Computed values

Al9NiRu2Ti4 [No. 99], +2% axial strain in the [001] direction / PBEsol / density of states N(E) averaged over approximately EF ± 0.4 eV 0.691 states/eV per atom / strain energy 1.768 meV/atom / applied uniaxial stress (σ > 0 for tension) 2.229 GPa
C16H11N3 [No. 2], under 4 GPa / rVV10 (remark: doubtful: the cell isn't fully relaxed) / theoretical energy gap 1.41 eV
Cd3BeS4 [No. 121] / r²SCAN / harmonic average of the effective mass of holes over crystal directions 0.430 m0 / Voigt–Reuss–Hill shear modulus 24.53 GPa / VRH Young's modulus 65.76 GPa / elastic modulus C11 90.36 GPa / elastic modulus C12 58.50 GPa
AgZrHf [No. 71] / r²SCAN / volume per atom 20.8 Å³ per atom
Ag3ZnCu2Gd6 [No. 107] / SevenNet-l3i5 (machine-learned potential) / Voigt–Reuss–Hill shear modulus 21.67 GPa / VRH Young's modulus 58.35 GPa / elastic modulus C11 96.85 GPa / elastic modulus C12 39.00 GPa / elastic modulus C13 52.84 GPa / elastic modulus C33 87.87 GPa
D019 Fe3Ga [P63/mmc] / PBEsol+DMFT / largest paramagnetic-state d-shell local moment at long times 1.477 μ_B / maximum short-time (τ = 0) d-shell moment 2.189 μ_B / QP mass enhancement 3.773
Mo3Al2C [P4132], +0.8% uniaxial strain along [111] / r²SCAN / volume per atom 13.5 Å³ per atom
InCu4Co [No. 216], (001) plane strained biaxially by -0.8% / r²SCAN (remark: doubtful: the cells may be in different spin or electronic states, so their differences needn't come from the stated change) / volume per atom 13.3 Å³ per atom
Ag3AsSe3 [No. 161] / r²SCAN / unit-cell parameter a 11.38 Å / unit cell dimension c 8.961 Å / ρ 6.305 g/cm^3 / mean distance to the closest neighbouring atom 2.486 Å / shortest Ag nearest-neighbour distance 2.557 Å / longest center-to-vertex distance in the Ag coordination polyhedron 2.840 Å [measured: a = 11.299, c = 8.759 Å (diffraction)]
HfLa2CaO6 [No. 148] / PBEsol / volume per atom 14.5 Å³ per atom
Sr3NbFe2Se9 [P-3m1] / PBEsol (remark: without LO-TO splitting) / maximum zone-center phonon frequency (no LO-TO splitting) 263 cm⁻¹
rubidium germanium trichloride [No. 148] / HSE06 / theoretical smallest direct gap 5.208 eV [measured: RbGeCl3 (P21/m): optical gap = 3.9 eV (powder, UV-visible absorption edge)]
Au3Cr [No. 139] / r²SCAN / density of states N(E) averaged over approximately EF ± 0.2 eV 0.351 states/eV per atom / spin polarization around the Fermi energy 13.42 % / maximum spin magnetic moment on a single atom 3.935 μ_B
AuUCsTe3 [No. 63], (010) plane strained biaxially by +1.2% / PBEsol+SOC / net spin moment 0.28 μB per atom
Sc3Sb2Bi [No. 194] / MACE-MPA-0 (machine-learned potential) / Voigt–Reuss–Hill shear modulus 37.09 GPa / VRH Young's modulus 93.21 GPa / elastic modulus C11 102.2 GPa / elastic modulus C12 37.47 GPa / elastic modulus C13 48.96 GPa / elastic modulus C33 99.18 GPa
CoHf2Si2 [No. 12], (001) plane strained biaxially by +1.5% / r²SCAN (remark: doubtful) / strain energy 7.775 meV/atom
In3P2As [No. 71] / SevenNet-l3i5 (machine-learned potential) / formation energy from the elements -0.03 eV per atom
Zn2PdK2Cl8 [No. 12] / HSE06 / average electron effective mass 2.53 m0
Fe3Ir [P4/mmm], +3.6% biaxial strain in the (001) plane / PBEsol / unit-cell parameter a 4.271 Å / unit cell dimension c 2.760 Å / ρ 11.86 g/cm^3 / mean distance to the closest neighbouring atom 2.543 Å / shortest Fe nearest-neighbour distance 2.543 Å / longest center-to-vertex distance in the Fe coordination polyhedron 2.543 Å
NiKBaF6 [No. 149] / HSE06 / maximum spin magnetic moment on a single atom 1.115 μ_B
ReMo2S4Se2 [No. 8], (001) plane strained biaxially by -0.75% / rev-vdW-DF2 / volume per atom 18.4 Å³ per atom
BiPtTlO6 [No. 149] / HSE06 (remark: doubtful) / theoretical energy gap 0.70 eV
CrTa2 [No. 139] / MACE-MPA-0 (machine-learned potential) / lowest ω_opt(Γ) (< 0 if imaginary) 127.9 cm⁻¹
YReNi4 [F-43m] / r²SCAN / density of states N(E) averaged over approximately EF ± 0.2 eV 0.771 states/eV per atom / spin polarization around the Fermi energy -67.98 % / maximum spin magnetic moment on a single atom 1.961 μ_B
rhombohedral LaGaO3 [R-3c] / PET-MAD-S 1.6 (machine-learned potential) / volume per atom 11.8 Å³ per atom [measured: volume = 11.91 Å³/atom (diffraction)]
MnAg2GeS4 [No. 82], parallel (FM) spin order / PBEsol / net spin moment 0.62 μB per atom
Al6In2Sb5As3 [No. 156], (0001) plane strained biaxially by -1.5% / r2SCAN+rVV10 / energy at which optical absorption first reaches 10 per micrometre 2.548 eV / reflectance (589 nm) 33.72 % / 589 nm refractive index 3.760 / extinction coefficient at 589 nm 0.181 / 193 nm refractive index 1.086 / extinction coefficient at 193 nm 2.417
GaTi2C MAX phase [No. 194] / r²SCAN / unit-cell parameter a 3.071 Å / unit cell dimension c 13.36 Å / ρ 5.401 g/cm^3 / mean distance to the closest neighbouring atom 2.288 Å / shortest Ga nearest-neighbour distance 2.822 Å / longest center-to-vertex distance in the Ga coordination polyhedron 3.071 Å [measured: a = 3.07, c = 13.52 Å (MAX phase)]
Ag2Au2Ti7Zr [No. 107], (001) biaxial strain, ε∥ = +2.25%, ε⊥ = 0 / r²SCAN / mean distance to the closest neighbouring atom 2.870 Å / shortest Zr nearest-neighbour distance 2.971 Å / longest center-to-vertex distance in the Zr coordination polyhedron 3.091 Å
Ir8Hf [No. 139] / MACE-MPA-0 (machine-learned potential) / volume per atom 14.9 Å³ per atom
NbMo2Se4Te2 [P-6m2] / rev-vdW-DF2 / formation energy from the elements -0.54 eV per atom
Mg2Ge2BiSb3 [No. 5] / HSE06 / formation energy from the elements -0.09 eV per atom